Computed values

trigonal PdPt₂ (P3̄m1, #164) by revPBE → ΔEf 0.0 eV/atom
trigonal ordered Si₀.₅Ge₀.₅ (P3m1, #156) by optB88-vdW → GH 54.76 GPa, E_VRH 130.7 GPa, elastic tensor component C11 150.9 GPa, elastic tensor component C12 38.11 GPa, elastic tensor component C13 23.57 GPa
monoclinic ordered In₀.₂₅Ga₀.₇₅N (Pm, #6) by PBE → theoretical E_gap 0.8 eV [lab value: In0.25Ga0.75N (alloy, wurtzite, P63mc): band gap 2.71 eV (film, spectroscopic ellipsometry)]
cubic cadmium(II) telluride (F4̄3m, #216), +3% biaxial strain in (111), no Poisson relaxation by r2SCAN → strain energy per atom 16.26 meV/atom, half-trace of the in-plane stress tensor (compression negative) 2.478 GPa
AgHgI₂, two-dimensional crystal by PBE → density of states within about 0.2 eV of the Fermi energy 0.341 states/eV per atom
orthorhombic ordered In₀.₄Ga₀.₂Al₀.₄P (Imm2, #44) by PBEsol → D_calc 3.802 g/cm^3, average nearest-neighbour interatomic distance 2.396 angstrom, a 3.971 angstrom, lattice parameter b 19.84 angstrom, c-axis lattice parameter 5.634 angstrom, ⟨d⟩ from the P site to its 4 NNs 2.436 angstrom
zirconium disulphide, two-dimensional crystal, +2.4% in-plane uniaxial strain perpendicular to the shortest lattice vector by HSE06@PBE → theoretical minimum vertical band gap 2.691 eV
CdIn2GeO6 (R3) by LDA → theoretical E_gap 0.9 eV
monoclinic BiPPb₂S₆ (C2/m, #12) by PBE → D_calc 5.934 g/cm^3, average nearest-neighbour interatomic distance 2.472 angstrom, a 11.49 angstrom, lattice parameter b 6.842 angstrom, c-axis lattice parameter 7.076 angstrom, interaxial angle β in the conventional cell 121.5 deg
hexagonal In₃Ni (P6₃/mmc, #194) by PBEsol → ΔEf 0.1 eV/atom
trigonal Pt₂S₆Sn (P3̄1m, #162), +1% isotropic strain within the (0001) plane by PBE+D3(BJ) (remark: without LO-TO splitting) → ω_max(Γ) 328 1/cm
4H-zinc monosulfide, initially P63mc, polymorph 2 by r2SCAN → mean atomic volume 20 Å³ per atom [lab value: volume 19.81 Å³/atom (4-layer polytype, diffraction)]
beta-Zn2V2O7 (C2/m) by r2SCAN → a 6.503 angstrom, lattice parameter b 8.494 angstrom, c-axis lattice parameter 4.987 angstrom, D_calc 4.293 g/cm^3, average nearest-neighbour interatomic distance 1.768 angstrom, interaxial angle β in the conventional cell 104.6 deg
rhombohedral magnesium germanium nitride (R3m, #160) by PBE+D3(BJ) → lowest zone-centre optic mode frequency (negative when imaginary) 137.0 1/cm
trigonal ordered Na₀.₅Li₀.₅Se (P3m1, #156) by LAK → theoretical E_gap 1.0 eV
wurtzite indium monophosphide by PBE → D_calc 4.573 g/cm^3, average nearest-neighbour interatomic distance 2.579 angstrom, a 4.208 angstrom, c-axis lattice parameter 6.904 angstrom, ⟨d⟩ from the In site to its 4 NNs 2.581 angstrom [lab value: InP (P63mc): a = 4.142, c = 6.801 Å (nanostructure, X-ray diffraction); InP (zincblende, F-43m): density 4.8 g/cm³]
monoclinic Si₈TaTi₃ (Cm, #8) by PBE → D_calc 5.239 g/cm^3, average nearest-neighbour interatomic distance 2.506 angstrom, a 7.093 angstrom, lattice parameter b 7.203 angstrom, c-axis lattice parameter 7.042 angstrom, interaxial angle β in the conventional cell 104.6 deg
Ba5Co2Cr3O14 (P1) by r2SCAN → magnetic moment per atom 0.1 Bohr magnetons per atom
hexagonal ordered Sn₀.₅Si₀.₅O₂ (P6₃mc, #186) by PBEsol → ΔEf -2.0 eV/atom
hexagonal Al₉Co₂K (P6/mmm, #191) by optB88-vdW → density of states within about 0.4 eV of the Fermi energy 0.289 states/eV per atom
trigonal ordered Mg₀.₂₅Zn₀.₇₅O (P3m1, #156), ε_[0001] = -2%, uniaxial by rigid-ion Morse (force field) → strain energy per atom 1.065 meV/atom, uniaxial tensile stress (negative in compression) -1.327 GPa
CdHgPBr (Pmm2) by PBE+SOC → theoretical E_gap 1.0 eV
tetragonal BiN₂Th₂ (I4/mmm, #139) by PBEsol → density of states within about 0.2 eV of the Fermi energy 0.168 states/eV per atom, GH 40.95 GPa, E_VRH 103.9 GPa, elastic tensor component C11 163.5 GPa, elastic tensor component C12 58.14 GPa, elastic tensor component C13 42.06 GPa
MnFeNi2 (I-4m2) by r2SCAN (remark: not the ground state) → magnetic moment per atom 1.9 Bohr magnetons per atom